compound	symmetry	case	theory	remark	result	experiment
6H-SiC	-	P63mc before relaxation	PBE+D3	-	volume 10.4 Å3/atom	volume 10.36 Å³/atom (6-layer polytype, diffraction)
AlIn₂P₂As	P3m1	-	PBE	-	formation energy -0.31 eV atom⁻¹	-
ordered Ge₀.₂Si₀.₈C	I-4m2	using the PbSi₄C₅ cell parameters	PBEsol	-	calculated bandgap energy 1.28 eV	-
ZnPdMn₂	P4/mmm	(001) biaxial strain, ε = +1.2%	PBE	not the ground state	magnetization M 1.94 μB/atom	-
MnLi₂N₂	P-3m1	-	AM05	-	maximum spin magnetic moment on a single atom 2.779 μ_B	-
Ir₃RhO₈	Cmmm	-	vdW-DF	-	bulk modulus 240 GPa	-
PbHf	Pm-3m	-	PBEsol	-	volume 22.6 Å3/atom	-
Zr3Zn	Pmm2	-	PBE	-	lowest optical phonon frequency at Γ (imaginary shown as negative) 26.94 cm^-1	-
Ni₆Co₃FeMn₂	Pmm2	(001) biaxial strain, ε = +0.8%	MACE-MPA-0 (machine-learned potential)	-	strain energy Es 1.151 meV atom⁻¹; direction-averaged in-plane stress σip (positive for tension) 2.005 GPa	-
B2 FeCo	Pm-3m	under biaxial strain of -3.6% in the (001) plane, other dimensions fixed	PBEsol	-	magnetization M 2.15 μB/atom	unstrained FeCo (Pm-3m): saturation moment per atom 2.4 μB (nearly complete atomic order)
NiAs-type CrTe	-	(11-20) biaxial strain, ε = +1.2%	PBEsol	-	cell parameter a 4.061 Å; c-axis length 5.999 Å; volumetric mass density 7.034 g/cm3; ⟨dNN⟩ 2.768 Å; d_min(Cr–first shell) 2.768 Å; longest Cr–neighbour distance in the first coordination sphere 3.000 Å	unstrained CrTe (hexagonal pyrrhotite structure, P63/mmc): a = 3.989, c = 6.224 Å
ZrSnBa₂O₆	P4/mmm	-	AM05	-	bulk modulus 146 GPa	-
vacancy-ordered double perovskite SnRb₂Br₆	-	using the Rb₂SnCl₆ cell parameters	HSE06@PBE	-	calculated smallest valence-to-conduction band gap at the same k-point 1.927 eV	-
MoTi₄C₅	R-3m	ε_[0001] = +1.5%, uniaxial	SCAN	-	mean density of states in a window of roughly ±0.2 eV centred on EF 0.212 states/eV per atom	-
Mn4AsP3	P-6m2	-	PBE	-	Fermi-level density of states 0.663 states/eV per atom; spin polarisation near the Fermi level -25.06 %; maximum spin magnetic moment on a single atom 2.282 μ_B	-
L11 CuNi	-	-	EAM (force field)	-	volume 11.4 Å3/atom	-